α-ThSi2-type lanthanum digermanide
functional: r2SCAN meta-GGA
lowest optical phonon frequency at Γ (imaginary shown as negative): 59.45 cm-1

KBeP (space group P-6m2)
functional: DFT (PBEsol)
G_VRH: 36.43 GPa
Young's modulus (Voigt–Reuss–Hill average): 87.42 GPa
C11: 140.7 GPa
C12: 33.12 GPa
C13: 8.20 GPa

Mg2NiCu3 (space group R-3m)
functional: DFT (PBEsol)
V/N: 14 Å3/atom

SO2 (space group P42/mbc)
functional: rVV10
lowest optical phonon frequency at Γ (imaginary shown as negative): -129.6 cm-1

SrCu2O2 (space group I41/amd)
functional: HSE03
calculated lowest direct band-gap energy E_dir: 2.991 eV
experiment: band gap = 3.3 eV

Sr2InO4 (space group I4/mmm)
functional: DFT (PBEsol)
bulk modulus K: 99 GPa

MgCdZn2S4 (space group P-42m), (001)-plane biaxial strain: +1%
functional: DFT (PBEsol)
remark: without LO-TO splitting
top zone-centre optical mode: 351 cm-1

BeCdSi2As4 (space group I-4), -2.25% strain along [001], no Poisson relaxation
functional: r2SCAN meta-GGA
total energy per atom referenced to zero strain: 4.032 meV/atom
σ_uniaxial (tensile > 0): -2.712 GPa

Cs3RbSr2Ca2As4 (space group Fmm2)
functional: DFT (PBEsol)
V/N: 37 Å3/atom

TiCoGe (space group P-62m), +1.2% biaxial strain in the (0001) plane
functional: DFT (PBEsol)
spin polarization near the Fermi level: 12.23 %
largest atomic spin magnetic moment: 0.324 μB
total energy per atom referenced to zero strain: 2.380 meV/atom
direction-averaged in-plane stress σip (positive for tension): 2.324 GPa

BaCa2F6 (space group Immm)
functional: PET-MAD-S 1.6 (machine-learned potential)
V/N: 15 Å3/atom

ScZn2Sb (space group I4/mmm)
functional: WC
N(E) within ~0.2 eV of EF: 0.584 states/eV per atom
average band velocity magnitude at EF: 5.730 10⁵ m/s

hcp Ag (space group P63/mmc), +2.25% shear strain between [0001] and [11-20]
functional: r2SCAN meta-GGA
remark: without LO-TO splitting
top zone-centre optical mode: 161 cm-1

MgCu2SiSeTe3 (space group Cm), (001)-plane biaxial strain: +2.25%
functional: PET-MAD-S 1.6 (machine-learned potential)
total energy per atom referenced to zero strain: 4.905 meV/atom
direction-averaged in-plane stress σip (positive for tension): 1.308 GPa

Zr2CoSi2 (space group C2/m), +1.6% strain along [010], no Poisson relaxation
functional: DFT (PBEsol)
remark: without LO-TO splitting
top zone-centre optical mode: 412 cm-1

dicesium selenide (space group Fm-3m)
functional: rSCAN
calculated lowest direct band-gap energy E_dir: 2.635 eV